Simulation summary

Calculations on LiHCl2 (No. 194) with HSE06 yield a computed min. direct gap of 6.97 eV.
Calculations on AgPSe3 (No. 12) with HSE06 yield a computed min. direct gap of 1.73 eV.
Calculations on HgSe2 (No. 12) with HSE06 yield a computed min. direct gap of 1.06 eV.
With PBE, we obtain for Cs2PbI2Cl2 (I4/mmm) a computed min. direct gap of 2.51 eV. In experiments on Cs2PbI2Cl2 (I4/mmm), the optical gap is 3.04 eV (direct, exciton absorption subtracted, UV-vis diffuse reflectance).
With r²SCAN, we obtain for LiIn2SbO6 (No. 4) a computed min. direct gap of 2.05 eV.
With r²SCAN+U, we obtain for Zn2CoWO6 (No. 146) a computed min. direct gap of 2.65 eV.
With r²SCAN, we obtain for BiHgF5 (P3m1) a computed min. direct gap of 2.41 eV.
With r²SCAN+rVV10, we obtain for NiICl (No. 87) a computed min. direct gap of 1.27 eV.
Calculations on Cs2Au2SnS4 (No. 70) with PBE yield a computed min. direct gap of 2.04 eV.
Calculations on β-beryllia with PBE yield a computed min. direct gap of 7.11 eV. As measured, BeO (P63mc) has a band gap of 10.4 eV.
With HSE06, we obtain for ZrIrSb (F-43m) a computed min. direct gap of 2.57 eV. When it is measured, the smallest direct gap is 1.9 eV (powder, diffuse reflectance).
Calculations on CuICl (No. 14) with r²SCAN+rVV10 yield a computed min. direct gap of 0.62 eV.
Calculations on Mg5O3(TeO3)2 (No. 155) with HSE06 yield a computed min. direct gap of 3.94 eV.
Calculations on lithium metaborate (No. 39) with HSE06 yield a computed min. direct gap of 7.38 eV. Measurements on LiBO2 (P21/c) find an optical gap of 7.56 eV (vacuum-UV transmission cutoff).
Calculations on Co6Fe3Ge3O16 (No. 5) with r²SCAN yield a computed min. direct gap of 0.53 eV.
With HSE06, we obtain for TlHgF3 (No. 63) a computed min. direct gap of 3.32 eV, a ρ_calc of 8.24 g cm⁻³ and a formation energy with respect to competing phases of 35 meV/atom.
With HSE06, we obtain for Bi4BrCl3 (Cm) a computed min. direct gap of 1.18 eV.
Calculations on lithium aluminum disulfide (No. 115) with r²SCANh yield a computed min. direct gap of 4.43 eV, a ρ_calc of 2.09 g cm⁻³ and a formation energy with respect to competing phases of 25 meV/atom.
With r²SCAN, we obtain for Ca2Fe3O8 (P-1) a computed min. direct gap of 0.86 eV.
With HSE06, we obtain for zirconium orthosilicate (No. 141) a computed min. direct gap of 6.73 eV.
With HSE06, we obtain for NaCu2VSe4 (No. 1) a computed min. direct gap of 1.59 eV.
Calculations on BiIrSe2S (Pnma) with HSE06 yield a computed min. direct gap of 1.77 eV.
With HSE06, we obtain for U2O2Se (P-3m1) a computed min. direct gap of 0.25 eV and a ρ_calc of 10.32 g cm⁻³.
With r²SCAN+U, we obtain for CoHf(BO3)2 (R-3) a computed min. direct gap of 3.83 eV.
With HSE06, we obtain for KPbBrF2 (No. 107) a computed min. direct gap of 4.81 eV.
Calculations on K2Ag2ZrTe4 (No. 21) with HSE06 yield a computed min. direct gap of 2.04 eV, a ρ_calc of 4.77 g cm⁻³ and a formation energy with respect to competing phases of 1 meV/atom.
Calculations on BaCaAlF7 (No. 12) with HSE06 yield a computed min. direct gap of 9.61 eV.
With r²SCAN+U+rVV10, we obtain for tetragonal perovskite PbVO3 a computed min. direct gap of 1.70 eV.
Calculations on Cs4IBr3 (No. 229) with HSE06 yield a computed min. direct gap of 5.33 eV.
Calculations on Ba10N5IBr4 (No. 166) with HSE06 yield a computed min. direct gap of 1.91 eV.
Calculations on cubic cadmium(II) sulfide (No. 216) with HSE06 yield a computed min. direct gap of 2.14 eV. As measured, it has a band gap of 2.5 eV (cubic, 298 K).
Calculations on ScAlN2 (R-3m) with r²SCANh yield a computed min. direct gap of 3.78 eV, a ρ_calc of 4.25 g cm⁻³ and a formation energy with respect to competing phases of 181 meV/atom.